First-principles data

crystal & space group & system & theory & result & experiment \\
\hline
Al4SbAs2P & P-42m & - & PET-OMat-S (machine-learned potential) & shear modulus (VRH average) 36.45 GPa; VRH Young's modulus 91.94 GPa; elastic modulus C11 96.97 GPa; elastic modulus C12 46.89 GPa; elastic modulus C13 47.81 GPa; elastic modulus C33 98.01 GPa & - \\
ordered HgS0.2Te0.8 & R3m & - & PET-OMat-S (machine-learned potential) & shear modulus (VRH average) 13.54 GPa; VRH Young's modulus 35.86 GPa; elastic modulus C11 55.32 GPa; elastic modulus C12 23.04 GPa; elastic modulus C13 21.93 GPa; elastic modulus C33 61.37 GPa & - \\
Pd3AuBiSn & P3m1 & - & MACE-MPA-0 (machine-learned potential) & shear modulus (VRH average) 9.80 GPa; VRH Young's modulus 28.42 GPa; elastic modulus C11 128.3 GPa; elastic modulus C12 94.69 GPa; elastic modulus C13 77.19 GPa; elastic modulus C33 107.9 GPa & - \\
VBr2 & P-3m1 & on the lattice of VI2 & PET-OMat-S+D3(BJ) (machine-learned potential) & shear modulus (VRH average) 7.99 GPa; VRH Young's modulus 16.80 GPa; elastic modulus C11 45.90 GPa; elastic modulus C12 4.16 GPa; elastic modulus C13 -0.60 GPa; elastic modulus C33 1.64 GPa & - \\
Cs4TlNbBr12 & R-3m & - & SevenNet-l3i5 (machine-learned potential) & shear modulus (VRH average) 3.18 GPa; VRH Young's modulus 8.32 GPa; elastic modulus C11 11.44 GPa; elastic modulus C12 4.77 GPa; elastic modulus C13 4.86 GPa; elastic modulus C33 13.46 GPa & - \\
Sc3FeBC3 & Cm & - & SevenNet-0 (machine-learned potential) & shear modulus (VRH average) 53.19 GPa; VRH Young's modulus 143.1 GPa & - \\
ordered PdGe0.25Si0.75 & Pm & - & MACE-MPA-0 (machine-learned potential) & shear modulus (VRH average) 55.12 GPa; VRH Young's modulus 145.4 GPa & - \\
NiPtCu & P3m1 & - & PET-OMat-S (machine-learned potential) & shear modulus (VRH average) 79.44 GPa; VRH Young's modulus 209.4 GPa; elastic modulus C11 338.5 GPa; elastic modulus C12 138.4 GPa; elastic modulus C13 117.0 GPa; elastic modulus C33 309.7 GPa & - \\
zinc-blende GaN & F-43m & - & GFN1-xTB (tight binding) & shear modulus (VRH average) 54.31 GPa; VRH Young's modulus 137.2 GPa; energy relative to wurtzite -10.83 meV atom⁻¹; ν_VRH 0.264; estimated Vickers hardness (empirical correlation) 8.201 GPa; longitudinal sound velocity vl (polycrystalline) 5.605 km s⁻¹ & Knoop hardness = 1830 kgf/mm², or 17.95 GPa (zincblende); GaN (F-43m): Young's modulus = 293 GPa (film, Berkovich nanoindentation); GaN (P63mc): shear modulus = 118 GPa, Poisson's ratio = 0.183 (298 K), longitudinal speed of sound = 7.8 km/s (from the single-crystal elastic constants) \\
Lu2NbVO8 & I-4 & - & SevenNet-0 (machine-learned potential) & shear modulus (VRH average) 35.42 GPa; VRH Young's modulus 98.21 GPa; elastic modulus C11 241.4 GPa; elastic modulus C12 134.4 GPa; elastic modulus C13 88.78 GPa; elastic modulus C33 206.2 GPa & - \\
CuAu-ordered Ga2PAs & P-4m2 & - & GFN1-xTB (tight binding) & shear modulus (VRH average) 33.56 GPa; VRH Young's modulus 85.45 GPa; elastic modulus C11 114.1 GPa; elastic modulus C12 29.10 GPa; elastic modulus C13 46.11 GPa; elastic modulus C33 94.49 GPa & - \\
Zr2N2O & I4/mmm & - & DFT-PBE & shear modulus (VRH average) 38.86 GPa; VRH Young's modulus 107.2 GPa; highest zone-center phonon frequency of the computed cell 800.7 cm-1; ν_VRH 0.380; longitudinal sound velocity vl (polycrystalline) 6.919 km s⁻¹; transverse sound velocity vt of the polycrystalline aggregate 3.048 km s⁻¹ & - \\
Al3BN4 & P-43m & - & PBE+D4 & shear modulus (VRH average) 151.5 GPa; VRH Young's modulus 370.8 GPa; elastic modulus C11 349.0 GPa; elastic modulus C12 161.3 GPa; elastic modulus C44 208.8 GPa & - \\
Ta2MnFe & P4/mmm & - & MACE-MPA-0 (machine-learned potential) & shear modulus (VRH average) 99.82 GPa; VRH Young's modulus 263.3 GPa; elastic modulus C11 386.0 GPa; elastic modulus C12 164.2 GPa; elastic modulus C13 169.6 GPa; elastic modulus C33 400.4 GPa & - \\
NaLiHg & P-6m2 & - & SevenNet-0 (machine-learned potential) & shear modulus (VRH average) 6.27 GPa; VRH Young's modulus 16.13 GPa; elastic modulus C11 25.17 GPa; elastic modulus C12 8.91 GPa; elastic modulus C13 7.20 GPa; elastic modulus C33 18.58 GPa & - \\
rock-salt MgS & Fm-3m & - & DFT-PBE & shear modulus (VRH average) 52.18 GPa; VRH Young's modulus 127.0 GPa; elastic modulus C11 140.5 GPa; elastic modulus C12 41.79 GPa; elastic modulus C44 54.16 GPa & - \\
Nb3Se4 & P63/m & - & PET-MAD-S 1.6 (machine-learned potential) & shear modulus (VRH average) 48.33 GPa; VRH Young's modulus 118.0 GPa; elastic modulus C11 112.0 GPa; elastic modulus C12 34.75 GPa; elastic modulus C13 46.45 GPa; elastic modulus C33 168.7 GPa & - \\
GaAl2Sb3 & P3m1 & - & DFT (LDA) & shear modulus (VRH average) 33.00 GPa; VRH Young's modulus 82.86 GPa; elastic modulus C11 106.0 GPa; elastic modulus C12 34.75 GPa; elastic modulus C13 28.60 GPa & - \\
In2ScAlN4 & Cm & - & PET-OMat-S (machine-learned potential) & shear modulus (VRH average) 60.63 GPa; VRH Young's modulus 158.4 GPa; ν_VRH 0.307; longitudinal sound velocity vl (polycrystalline) 6.458 km s⁻¹; transverse sound velocity vt of the polycrystalline aggregate 3.410 km s⁻¹; ΘD (elastic) 468.3 K & - \\
NiWF6 & R-3 & - & PET-OMat-S (machine-learned potential) & shear modulus (VRH average) 20.40 GPa; VRH Young's modulus 47.54 GPa; elastic modulus C11 44.07 GPa; elastic modulus C12 -3.18 GPa; elastic modulus C13 23.58 GPa; elastic modulus C33 68.05 GPa & - \\
Ti2Ni2AlP & R3m & - & DFT-PBE & shear modulus (VRH average) 78.22 GPa; VRH Young's modulus 198.5 GPa; elastic modulus C11 248.9 GPa; elastic modulus C12 95.89 GPa; elastic modulus C13 83.50 GPa & - \\
IrCo3Si4 & Pm & - & PET-OMat-S (machine-learned potential) & shear modulus (VRH average) 93.89 GPa; VRH Young's modulus 242.0 GPa; ν_VRH 0.289; longitudinal sound velocity vl (polycrystalline) 6.267 km s⁻¹; transverse sound velocity vt of the polycrystalline aggregate 3.415 km s⁻¹; ΘD (elastic) 489.8 K & - \\
cubic BAs & F-43m & - & MACE-MPA-0 (machine-learned potential) & shear modulus (VRH average) 78.93 GPa; VRH Young's modulus 205.5 GPa; elastic modulus C11 245.5 GPa; elastic modulus C12 136.8 GPa; elastic modulus C44 101.3 GPa; ν_VRH 0.302 & shear modulus = 128 GPa (zinc blende, single crystal, from measured elastic constants), Young's modulus = 388 GPa (cubic, single crystal), C11 = 285 GPa (cubic, single crystal, 298 K), C12 = 79.5 GPa (cubic, single crystal, 298 K), C44 = 149 GPa (cubic, single crystal, 298 K), Poisson's ratio = 0.22 (cubic) \\
PtPdF8 & C2 & - & PET-MAD-S 1.6 (machine-learned potential) & shear modulus (VRH average) 18.45 GPa; VRH Young's modulus 47.22 GPa; ν_VRH 0.280; longitudinal sound velocity vl (polycrystalline) 3.192 km s⁻¹; transverse sound velocity vt of the polycrystalline aggregate 1.766 km s⁻¹; ΘD (elastic) 250.9 K & - \\
HfPtSi & F-43m & - & PET-OMAD-S+D3(BJ) (machine-learned potential) & shear modulus (VRH average) 65.74 GPa; VRH Young's modulus 177.2 GPa; elastic modulus C11 262.6 GPa; elastic modulus C12 159.9 GPa; elastic modulus C44 77.60 GPa; ν_VRH 0.348 & - \\
Li6CuCl8 & Fm-3m & - & MACE-MPA-0 (machine-learned potential) & shear modulus (VRH average) 11.00 GPa; VRH Young's modulus 29.59 GPa; elastic modulus C11 37.95 GPa; elastic modulus C12 28.70 GPa; elastic modulus C44 19.39 GPa & - \\
Zr3Nb3CN5 & Cm & - & PET-OMAD-S (machine-learned potential) & shear modulus (VRH average) 141.4 GPa; VRH Young's modulus 358.1 GPa; ν_VRH 0.266; longitudinal sound velocity vl (polycrystalline) 7.513 km s⁻¹; transverse sound velocity vt of the polycrystalline aggregate 4.244 km s⁻¹; ΘD (elastic) 628.5 K & - \\
SrSnO3 & Pm-3m & on the lattice of SrRuO3 & MACE-MPA-0 (machine-learned potential) & shear modulus (VRH average) 112.6 GPa; VRH Young's modulus 289.9 GPa; elastic modulus C11 431.1 GPa; elastic modulus C12 125.2 GPa; elastic modulus C44 91.54 GPa; ν_VRH 0.287 & - \\
zinc-blende GaAs & F-43m & - & DFT (LDA) & shear modulus (VRH average) 44.41 GPa; VRH Young's modulus 111.5 GPa; elastic modulus C11 116.9 GPa; elastic modulus C12 55.33 GPa; elastic modulus C44 56.75 GPa & shear modulus = 47 GPa (polycrystal, 298 K), Young's modulus = 119 GPa (single crystal), C11 = 119 GPa (cubic, 298 K), C12 = 53.2 GPa (zincblende, single crystal, pure), C44 = 59.4 GPa (zinc blende, 300 K) \\
Mg5ZnSe6 & R3 & - & SevenNet-l3i5 (machine-learned potential) & shear modulus (VRH average) 17.50 GPa; VRH Young's modulus 46.62 GPa; elastic modulus C11 71.35 GPa; elastic modulus C12 37.13 GPa; elastic modulus C13 30.88 GPa; elastic modulus C33 75.22 GPa & - \\
Ba2ZrSnO6 & P4/mmm & - & rigid-ion Morse (force field) & shear modulus (VRH average) 97.80 GPa; VRH Young's modulus 245.3 GPa; elastic modulus C11 292.9 GPa; elastic modulus C12 112.6 GPa; elastic modulus C13 89.91 GPa; elastic modulus C33 324.2 GPa & - \\
In2AlP3 & P3m1 & on the lattice of In2AlAs3 & DFT-r2SCAN & shear modulus (VRH average) 36.40 GPa; VRH Young's modulus 86.26 GPa; elastic modulus C11 98.68 GPa; elastic modulus C12 22.03 GPa; elastic modulus C13 15.28 GPa & - \\